* SnGeSi18 (Cm): PBEsol average volume per atom 20.8 A^3/atom
* Ti2PtNiGe2 (R3m, rhombohedral): PBEsol average volume per atom 15.9 A^3/atom
* rhombohedral Sb (R-3m): MACE-MPA-0 (machine-learned potential) average volume per atom 32.4 A^3/atom [expt.: volume 30.21 Å³/atom (299 K, diffraction)]
* chalcopyrite MgSnAs2 (I-42d): r²SCAN average volume per atom 27.6 A^3/atom